Calculated properties

Y2PtO2 (space group I4/mmm) by HSE06 (remark: doubtful) → density of states within about 0.2 eV of the Fermi level 0.051 states/eV per atom
AgCu$_{2}$SbTe$_{4}$ (space group I-42m, #121), +1.5% biaxial strain in the (110) plane, other dimensions held by r2SCAN → density of states within about 0.2 eV of the Fermi level 0.198 states/eV per atom, energy relative to the unstrained cell 4.557 meV/atom, mean in-plane stress, positive in tension 1.583 GPa
CaPt$_{3}$Ga$_{4}$ (space group P4/mmm, #123) by N12 → density of states within about 0.2 eV of the Fermi level 0.441 states/eV per atom
Mg$_{2}$GaSi (space group Amm2, #38), -2.25% uniaxial strain along [100], other dimensions held by LDA → density of states within about 0.2 eV of the Fermi level 0.217 states/eV per atom, mean Fermi velocity 8.449 10⁵ m/s, energy relative to the unstrained cell 4.294 meV/atom, uniaxial stress, positive in tension -3.401 GPa
ordered Hf$_{0.5}$Zr$_{0.5}$Li (space group P4mm, #99), on the lattice of HfZrAg2 by r2SCAN+SOC → density of states within about 0.2 eV of the Fermi level 0.682 states/eV per atom, mean Fermi velocity 3.758 10⁵ m/s
HfTi$_{2}$Ag$_{2}$NiAl$_{3}$ (space group Amm2, #38) by PBEsol → density of states within about 0.2 eV of the Fermi level 0.660 states/eV per atom, shear modulus (Hill average) 50.64 GPa, Young's modulus (Hill average) 134.6 GPa, Poisson's ratio (Hill average) 0.328, longitudinal speed of sound in a polycrystal 5.223 km/s, transverse speed of sound in a polycrystal 2.640 km/s
HfPtNiZn (space group F-43m, #216) by WC → density of states within about 0.2 eV of the Fermi level 0.565 states/eV per atom, mean Fermi velocity 5.171 10⁵ m/s
Sn$_{2}$Si$_{2}$CGe$_{3}$ (space group Amm2, #38), -1.5% uniaxial strain along [001] by r2SCAN (remark: doubtful: the k-mesh, or the interpolation on it, may be too coarse) → density of states within about 0.2 eV of the Fermi level 0.117 states/eV per atom
V$_{3}$MoSi$_{2}$ (space group Fmm2, #42), on the lattice of Ta3MoSi2 by LDA → density of states within about 0.2 eV of the Fermi level 1.241 states/eV per atom
Ti$_{2}$TaAl$_{3}$ (space group Cmmm, #65) by HISS → density of states within about 0.2 eV of the Fermi level 0.446 states/eV per atom
Hf$_{2}$VS$_{2}$Se$_{4}$ (space group P3m1, #156), on the lattice of Hf2ZrS2Se4 by rVV10 → density of states within about 0.2 eV of the Fermi level 0.461 states/eV per atom, spin polarisation near the Fermi level 81.60 %, largest spin moment on one atom 1.352 μB
Ti$_{3}$Nb$_{2}$Zn (space group Cmmm, #65) by r2SCAN → density of states within about 0.2 eV of the Fermi level 1.268 states/eV per atom, Drude plasma energy (mean over directions) 4.324 eV, resistivity times mean free path, ρλ (mean over directions) 8.789 10⁻¹⁶ Ω m²
rock-salt lanthanum monoxide (space group Fm-3m, #225) by LDA → density of states within about 0.2 eV of the Fermi level 0.523 states/eV per atom, mean Fermi velocity 6.772 10⁵ m/s, Drude plasma energy (mean over directions) 6.521 eV, resistivity times mean free path, ρλ (mean over directions) 8.734 10⁻¹⁶ Ω m²
Zr$_{3}$IrGa$_{5}$ (space group P-62m, #189) by r2SCAN+SOC → density of states within about 0.2 eV of the Fermi level 0.366 states/eV per atom
IrSnTe$_{4}$ (space group C2/m, #12) by LDA → density of states within about 0.2 eV of the Fermi level 0.416 states/eV per atom
Zr2WS6 (space group C2/m) by LDA → density of states within about 0.2 eV of the Fermi level 0.496 states/eV per atom
Pt$_{5}$InGa (space group P4/mmm, #123) by SCAN → density of states within about 0.2 eV of the Fermi level 0.628 states/eV per atom
Hf$_{2}$CSn (space group R3m, #160) by HSE06 → density of states within about 0.2 eV of the Fermi level 0.278 states/eV per atom, mean Fermi velocity 7.955 10⁵ m/s
Zr$_{6}$AlC (space group R-3, #148), on the lattice of Zr6AlO by r2SCAN+D3(BJ) → density of states within about 0.2 eV of the Fermi level 0.911 states/eV per atom
W$_{2}$TaSi$_{6}$ (space group Fmmm, #69) by HISS → density of states within about 0.2 eV of the Fermi level 0.206 states/eV per atom
IrCu (space group I4$_{1}$/amd, #141), on the lattice of IrRh by LAK → density of states within about 0.2 eV of the Fermi level 0.992 states/eV per atom, mean Fermi velocity 2.718 10⁵ m/s
Mo$_{2}$AlRh (space group Cmmm, #65) by HISS (remark: doubtful) → density of states within about 0.2 eV of the Fermi level 0.449 states/eV per atom, mean Fermi velocity 6.066 10⁵ m/s
MgAg$_{4}$Zn$_{2}$Ga (space group P4/mmm, #123), on the lattice of MgPd4Zn2Ga by r2SCAN+SOC → density of states within about 0.2 eV of the Fermi level 0.220 states/eV per atom
Sr$_{2}$Au$_{3}$Pb (space group R-3m, #166), on the lattice of Sr2Au3Ge by HSE06 (remark: doubtful) → density of states within about 0.2 eV of the Fermi level 0.352 states/eV per atom
Cu2In (space group Cmcm), +1.5% biaxial strain in the (001) plane by PBEsol+D3(BJ) → density of states within about 0.2 eV of the Fermi level 0.272 states/eV per atom, energy relative to the unstrained cell 2.474 meV/atom, mean in-plane stress, positive in tension 1.840 GPa
PtGe$_{4}$S$_{2}$Se$_{3}$ (space group R3m, #160) by HSEsol → density of states within about 0.2 eV of the Fermi level 0.313 states/eV per atom
MgCu2-type LaCo$_{2}$ by PBEsol → density of states within about 0.2 eV of the Fermi level 1.277 states/eV per atom, spin polarisation near the Fermi level -28.70 %, largest spin moment on one atom 0.179 μB
Mo$_{3}$Nb$_{3}$Pt$_{2}$ (space group R32, #155) by LDA (VWN) (remark: doubtful: the average over energy may be far from the value at the Fermi level itself, and can even change the other way) → density of states within about 0.2 eV of the Fermi level 1.233 states/eV per atom
HfTe2 (space group P63mc) by r2SCAN → density of states within about 0.2 eV of the Fermi level 0.187 states/eV per atom
InSc$_{2}$Zr (space group P4/mmm, #123) by r2SCAN → density of states within about 0.2 eV of the Fermi level 0.862 states/eV per atom, mean Fermi velocity 3.212 10⁵ m/s, Drude plasma energy (mean over directions) 3.767 eV, Drude plasma energy (in the basal plane) 4.273 eV, Drude plasma energy (along c) 2.460 eV, resistivity times mean free path, ρλ (mean over directions) 13.87 10⁻¹⁶ Ω m²
ScHfN (space group P-6m2, #187) by r2SCAN-L → density of states within about 0.2 eV of the Fermi level 0.396 states/eV per atom
Cu2Sb-type manganese aluminum germanide, at 10 GPa by PBEsol → density of states within about 0.2 eV of the Fermi level 0.531 states/eV per atom, spin polarisation near the Fermi level -53.18 %, largest spin moment on one atom 1.728 μB [observed: MnAlGe (P4/nmm) at ambient pressure: ordered moment = 1.4 μB (powder, for Mn, neutron diffraction)]